Crystal & Symmetry & Case & Theory & Remark & Result & experiment \\
\hline
Ge$_3$Sn & P3m1 & - & DFT (PBEsol) & without LO-TO splitting & top zone-centre optical mode 254 cm⁻¹ & - \\
tetragonal SnK$_2$Br$_6$ & - & +2% uniaxial strain along [100], other dimensions held & DFT (PBE) & - & calculated minimum direct band gap 1.578 eV & - \\
GeBiInS$_4$ & - & ultrathin sheet & HSEsol & doubtful & EA 5.70 eV & - \\
diamond cubic Si & Fd-3m & - & DFT (r2SCAN) & - & ν$_H$ 0.212; H$_V$ (empirical estimate) 10.47 GPa; polycrystalline longitudinal sound velocity 9.048 km s⁻¹; polycrystalline transverse sound velocity 5.470 km s⁻¹; Debye temperature from elastic constants 661.9 K & Poisson's ratio = 0.23 (substrate), microindentation hardness = 11.27 GPa, longitudinal speed of sound = 8.43 km/s (approximate, anisotropic), transverse speed of sound = 5.5 km/s, Debye temperature = 645 K (compiled low-temperature limit) \\
AgGaSeTe & Cc & - & MACE-MPA-0 (machine-learned potential) & - & lowest optical-branch frequency at the BZ center (negative for an imaginary mode) 30.13 cm⁻¹ & - \\
CuLi & Pm$\bar{3}$m & on the lattice of LiAu & PW91 & - & calculated bandgap energy 0.00 eV & - \\
AlBiLa$_2$O$_6$ & P4/mmm & - & PET-OMat-S (machine-learned potential) & without LO-TO splitting & top zone-centre optical mode 774 cm⁻¹ & - \\
W3MoSe8 & P-6m2 & -3% biaxial strain in the (0001) plane, other dimensions held & HSE06@PBE & - & calculated bandgap energy 1.22 eV & - \\
Al$_4$Ni$_2$PtCo & I4/mmm & -1.5% biaxial strain in the (001) plane & revPBE & - & density of states within about 0.2 eV of the Fermi energy 0.484 states/eV per atom; DOS spin polarization near E$_F$ -22.99 %; maximum local spin moment 0.883 μ_B & - \\
In$_2$Ag & R3m & +1.5% uniaxial strain along [11-20], other dimensions held & DFT (LDA) & doubtful & strain energy 0.963 meV/atom & - \\
TiZr$_2$HfO$_8$ & C222 & +3% biaxial strain in the (001) plane & hybrid DFT (HSE06) & - & calculated minimum direct band gap 4.606 eV & - \\
Na$_3$As & Fm$\bar{3}$m & -1.5% uniaxial strain along [110] & DFT (r2SCAN) & - & cell volume per atom 22.1 Å³ per atom & unstrained Na3As (P63/mmc): volume = 25.17 Å³/atom (diffraction) \\
YAl$_5$N$_6$ & P4/mmm & - & BLYP & doubtful: it includes the strain energy of another functional's geometry & ΔE$_f$ -1.30 eV per atom & - \\
ZnCdMgO$_3$ & Cm & +3% uniaxial strain along [001] & DFT (PBE) & - & calculated minimum direct band gap 0.856 eV & - \\
Sr2CdFeO4 & I4/mmm & -0.8% biaxial strain in the (100) plane & DFT (PBEsol) & - & cell volume per atom 13.9 Å³ per atom & - \\
OsFeSb3As & Pm & +3% uniaxial strain along [010], other dimensions held & DFT (PBEsol) & - & density of states within about 0.2 eV of the Fermi energy 0.444 states/eV per atom; strain energy 11.34 meV/atom; uniaxial stress (tension positive) 5.834 GPa & - \\